| Crystal | Space group | Case | experiment | Method | Remark | Result |
|---|---|---|---|---|---|---|
| cubic BiF3 | - | compare: structure | volume = 12.10 Å³/atom (295 K, diffraction), formation enthalpy = -904 kJ/mol (cubic) | DFT (PBE) | - | volume per atom (PBE) 12.11 Å3/atom; formation energy ΔEf at the Perdew–Burke–Ernzerhof level -2.148 eV per atom |
| Li3BeCd2P3 | Cc, No. 9 | - | - | HSE06 hybrid DFT | - | computed energy band gap 1.9 eV |
| Na5Li2Mo3O10 | C2/m, No. 12 | - | - | r2SCAN meta-GGA | - | average volume per atom 10 Å3/atom |
| CaAl2Si2O8 | P-3c1, No. 165 | - | - | r2SCAN meta-GGA | - | magnetic moment 0.0 μB/atom |
| CsRbPdI6 | F-43m | - | - | HSEsol | - | computed energy band gap 0.6 eV |
| MnGa4 | Im-3m, No. 229 | - | - | DFT (PBE) | - | E_f -0.2 eV per atom |
| fluorite-type CoSi2 | - | - | - | r2SCAN meta-GGA | - | magnetic moment 0.0 μB/atom |
| KTlAl2O4 | P2221, No. 17 | - | - | r2SCAN meta-GGA | - | magnetic moment 0.0 μB/atom |
| BaMnBeP2 | P42/mmc, No. 131 | - | - | r²SCAN linear response, Monte Carlo | - | Néel point calculated by the linear-response method 625 K |
| Mn(NH2)2 | Ibam, No. 72 | - | - | r2SCAN meta-GGA | - | E_f -0.4 eV per atom |
| NaGd3As2S2 | R-3m, No. 166 | - | - | r²SCAN+rVV10 | the magnetic order is undecided | magnetic moment 0.9 μB/atom |
| BaSn(BO3)2 | R-3, No. 148 | - | - | HSE06 hybrid DFT | - | computed minimum vertical gap between the valence and conduction bands 6.07 eV |
| YPdGa | Pnma, No. 62 | - | - | r2SCAN meta-GGA | - | average volume per atom 20 Å3/atom |
| ScZrF6 | R-3m | - | - | r2SCAN meta-GGA | - | E_f -3.9 eV per atom |
| LiZr3I6 | P-1 | - | - | r²SCAN+D3 | - | E_f -1.0 eV per atom |
| TlCrHfSe4 | P2/m, No. 10 | - | - | r2SCAN meta-GGA | - | average volume per atom 28 Å3/atom |